{"compound": "LuInCl6", "space_group": "C2/m", "method": "vdW-DF-cx", "remark": "doubtful: it includes the strain energy of another functional's geometry", "formation energy from the elements [eV per atom]": -1.86}
{"compound": "FeW3", "space_group": "Fm-3m", "method": "LDA", "remark": "without LO-TO splitting", "highest phonon wavenumber at q = 0 (without LO–TO splitting) [cm⁻¹]": 209}
{"compound": "ordered HgS0.25Te0.75", "space_group": "R3m", "method": "Stillinger-Weber (force field)", "lowest optical-branch frequency at the BZ center (negative for an imaginary mode) [cm⁻¹]": 26.81}
{"compound": "NaAg2PS4", "space_group": "I-42m", "method": "HSE06@PBE", "theoretical electronic band gap [eV]": 2.74}
{"compound": "Ba3Hf2S7", "space_group": "I4/mmm", "method": "MS1", "hole conductivity effective mass (directional harmonic mean) [m₀]": 0.835}
{"compound": "Ti4CoS8", "space_group": "C2/m", "method": "PBEsol", "lattice parameter a [angstrom]": 10.96, "length of lattice vector b [angstrom]": 6.674, "lattice parameter c [angstrom]": 7.893, "density ρ [g/cm^3]": 4.009, "average nearest-neighbor distance ⟨d_NN⟩ [angstrom]": 2.327, "β (conventional cell) [deg]": 133.3, "experimental value": "b = 6.804 Å (neutron powder diffraction, on the paper's own axes)"}
{"compound": "TiCo2Si6", "space_group": "P-3m1", "system": "-3% biaxial strain in the (11-20) plane", "method": "revTPSS", "DOS within ~0.2 eV of E_F [states/eV per atom]": 0.355}
{"compound": "SiH3Br", "space_group": "Cmc21", "method": "PBEsol+D3(BJ)", "lowest optical-branch frequency at the BZ center (negative for an imaginary mode) [cm⁻¹]": 46.49}
{"compound": "Ag2CuSn9", "space_group": "C2/m", "method": "PBEsol", "remark": "without LO-TO splitting", "highest phonon wavenumber at q = 0 (without LO–TO splitting) [cm⁻¹]": 162}
{"compound": "ordered Cd0.6Zn0.4S0.8Se0.2", "space_group": "Imm2", "method": "SOGGA", "DOS within ~0.2 eV of E_F [states/eV per atom]": 0.188}
{"compound": "Rh5Co", "space_group": "P-3m1", "method": "optPBE-vdW", "magnetization M [μ_B/atom]": 0.33}
{"compound": "Ni2CuSb", "space_group": "P4/mmm", "method": "SCAN+rVV10", "DOS within ~0.2 eV of E_F [states/eV per atom]": 0.704, "Fermi-surface average of v_F [10⁵ m/s]": 4.096}
{"compound": "K2MgCl2I2", "space_group": "I4/mmm", "system": "at 1 GPa", "method": "HSE06", "lattice parameter a [angstrom]": 4.983, "lattice parameter c [angstrom]": 17.50, "density ρ [g/cm^3]": 3.265, "average nearest-neighbor distance ⟨d_NN⟩ [angstrom]": 2.864, "shortest I–neighbor distance in the first coordination shell [angstrom]": 2.904, "first-shell I bond distance (max.) [angstrom]": 2.904}
{"compound": "TiWCSi", "space_group": "R3m", "system": "+2.4% biaxial strain in the (0001) plane", "method": "HSE06", "DOS within ~0.2 eV of E_F [states/eV per atom]": 0.423, "Fermi-surface average of v_F [10⁵ m/s]": 4.418}
{"compound": "MoMnIrGe", "space_group": "F-43m", "system": "-2% uniaxial strain along [001]", "method": "SevenNet-l3i5 (machine-learned potential)", "atomic volume [Å³/atom]": 14.1}
{"compound": "C4H10N4O2", "space_group": "P-1", "system": "at 2 GPa", "method": "r2SCAN+D3(BJ)", "remark": "doubtful: the cell may not be fully relaxed", "theoretical smallest direct gap [eV]": 5.327}
{"compound": "BaPb2Te3", "space_group": "P-3m1", "method": "r2SCAN", "elastic stiffness c13 [GPa]": 29.75, "elastic stiffness c33 [GPa]": 57.16, "elastic stiffness c44 [GPa]": 33.82, "ν_H": 0.261, "polycrystalline P-wave velocity [km s⁻¹]": 3.127, "S-wave velocity of the polycrystalline material [km s⁻¹]": 1.778}
{"compound": "HfTiSnS6", "space_group": "R-3", "system": "+0.75% uniaxial strain along [11-20]", "method": "HSE06+D3", "lattice parameter a [angstrom]": 6.177, "lattice parameter c [angstrom]": 36.12, "density ρ [g/cm^3]": 4.464, "average nearest-neighbor distance ⟨d_NN⟩ [angstrom]": 2.489, "shortest S–neighbor distance in the first coordination shell [angstrom]": 2.432, "first-shell S bond distance (max.) [angstrom]": 2.566}
{"compound": "PbMgSe2", "space_group": "P4/mmm", "method": "HSE06", "remark": "doubtful: it includes the strain energy of another functional's geometry", "formation energy from the elements [eV per atom]": -0.54}
{"compound": "Cu2CdGeSe4", "space_group": "P1", "method": "PBEsol", "formation energy from the elements [eV per atom]": -0.31}
{"compound": "YScIn2N4", "space_group": "R3m", "method": "SevenNet-l3i5 (machine-learned potential)", "atomic volume [Å³/atom]": 13.1}
{"compound": "Li6UO6", "space_group": "R-3m", "system": "+3% biaxial strain in the (0001) plane, other dimensions held", "method": "r2SCAN", "remark": "doubtful", "hole conductivity effective mass (directional harmonic mean) [m₀]": 2.613}
{"compound": "CdCrRh4Ga2", "space_group": "P4/mmm", "method": "MS-PBEl", "magnetization M [μ_B/atom]": 0.00}
{"compound": "AuAgPdSn", "space_group": "Ama2", "system": "on the lattice of AuCuPdSn", "method": "r2SCAN", "average nearest-neighbor distance ⟨d_NN⟩ [angstrom]": 2.788, "mean bond length between the Ag site and its 12 nearest neighbours [angstrom]": 2.853}